Calculated properties

- (1 1 0)-oriented orthorhombic Pb₂TeSe surface (Pmc2₁, no. 26), 9.6 Å film: DFT-LDA (remark: doubtful: it includes the strain energy of another functional's geometry) surface energy 0.27 J/m2
- CsRbF2 (R-3m), (11-20) surface, 8.4 Å film: HSE06@PBE calculated smallest direct gap 6.200 eV
- (1 1 0)-oriented tetragonal Nb₂Cr₂CN surface (P4mm, no. 99), 4.3 Å film: r²SCAN density of states within about 0.2 eV of the Fermi level 0.498 states/eV per atom
- 1T-HfS₂, free-standing 2D crystal, 2 layers: GGA-PBEsol calculated band gap 1.11 eV [experiment: bulk HfS2 (P-3m1): band gap 1.96 eV (indirect)]
- orthorhombic MgSiN₂: BLYP formation energy -1.34 eV/atom
- thortveitite-type Y₂Si₂O₇, neutral native yttrium interstitial (Yᵢ), 33-atom cell, from the pure elements: MACE-MPA-0 (machine-learned potential) formation energy 3.40 eV
- monoclinic Si₅C₃ (Pm, no. 6), bismuth-on-silicon substitution (BiSi) (site 4 of 5), 1 in 20: DFT-LDA substitution energy 3.94 eV
- trigonal MgZn₂O₃ (P3m1, no. 156), copper-on-magnesium substitution (CuMg) (site 2 of 2), 1 in 6: PBE+D3 (remark: doubtful) calculated widest gap near the Fermi level 1.069 eV [experiment: MgZn2O3 (alloy, P63mc): band gap 3.99 eV (film, optical transmission)]
- monoclinic HfNb₃Ti₂C₆ (C2/m, no. 12): GGA-PBEsol density of states within about 0.4 eV of the Fermi level 0.307 states/eV per atom
- monoclinic ZnS (Cm, no. 8), phosphorus-on-sulfur substitution (PS) (site 1 of 5), 1 in 15: GGA-PBEsol substitution energy 2.40 eV
- ZrTiO4 (P21/m): PBE0 calculated band gap 5.16 eV [experiment: ZrTiO4 (alloy, Pbcn): band gap 3.65 eV (diffuse reflectance at room temperature)]
- tetragonal In₃Ga₂AlAs₆ (P4̄m2, no. 115), germanium-on-arsenic substitution (GeAs) (site 2 of 3), 1 in 12: GGA-PBEsol lattice constant a 4.124 Å, lattice constant c 17.92 Å, mean distance from the doped site to its 4 nearest neighbours 2.533 Å, change in volume per atom 0.066 %
- rhombohedral Au₂In₃Sn (R3m, no. 160): GGA-PBEsol density of states within about 0.2 eV of the Fermi level 0.358 states/eV per atom
- C40 CrSi₂ (P6₂22, no. 180), neutral chromium-site vacancy (VCr), 27-atom cell, Si-rich: DFT-LDA (remark: doubtful: it includes the strain energy of another functional's geometry) formation energy 1.78 eV
- monoclinic VSnS₄ (C2/m, no. 12), free-standing 2D crystal, 2 layers: rVV10 magnetic moment 0.12 μB/atom
- monoclinic WMoS₂Se₂ (Cm, no. 8), free-standing 2D crystal, 1 layer: PBE+D3(BJ) cleavage energy 0.54 J/m2
- cubic RbNa₃F₄ (Pm3̄m, no. 221): AM05 formation energy -2.74 eV/atom
- trigonal Mg₃ICl₅ (P31m, no. 157), free-standing 2D crystal, 2 layers: HSE06@PBE calculated smallest direct gap 6.011 eV
- Ga5AlAs6 (P3m1), neutral As-on-Ga antisite (site 5 of 5), 36-atom cell: DFT-LDA calculated gap between filled and empty levels 0.144 eV
- alpha-quartz GeO2 (P3221), (0001) surface, 5.7 Å film: r²SCAN ionization potential 8.45 eV
- Ge4STe3 (Pm): DFT-LDA calculated band gap 0.36 eV
- PbTe (Fm-3m), (110) surface, 4.5 Å film: RPBE electron affinity 3.17 eV [experiment: PbTe (cubic, Fm-3m): electron affinity 4.6 eV (298 K)]
- monoclinic P₂S₃ (C2/m, no. 12): r2SCAN+D4 formation energy -0.09 eV/atom [experiment: P2S3 (phase not stated): formation enthalpy -19.2 kcal/mol (298 K)]
- Cd6S4TeSe (C222): r²SCAN volume 27.4 Å³/atom
- hexagonal diamond (C), (101̄0) slab, 4.3 Å film, hydrogen-capped: PET-MAD-S 1.6 (machine-learned potential) surface energy relative to the bulk and H2 molecules -0.642 J/m²
- (101̄0)-oriented NiAs-type CrSb surface (P6₃/mmc, no. 194), 10.3 Å film: SevenNet-l3i5 (machine-learned potential) surface energy 0.97 J/m2
- L10 NiFe (P4/mmm), (101) surface, 12.3 Å film: GGA-PBE surface energy 2.17 J/m2
- rock-salt SnP (Fm-3m): r²SCAN density of states within about 0.4 eV of the Fermi level 0.314 states/eV per atom
- Sb4S3Te3 (C2/m), (010) surface, 4.1 Å film: DFT-LDA surface energy 0.29 J/m2
- zinc-blende AlP (F4̄3m, no. 216): r²SCAN lattice constant a 5.482 Å, density 2.337 g/cm³, mean distance to the nearest neighbour 2.374 Å, mean distance from Al to its 4 nearest neighbours 2.374 Å [experiment: a = 5.463 Å (zincblende, 300 K), density 2.401 g/cm³ (zincblende)]
- monoclinic Y₂ScInN₄ (Cm, no. 8): GGA-PBE lowest optical phonon at the zone centre (negative if imaginary) 101.7 cm⁻¹
- (0001)-oriented α-quartz SiO₂ surface, 9.1 Å film: PBE+D3(BJ) electron affinity 4.71 eV [experiment: SiO2 (phase not stated): electron affinity 0.9 eV]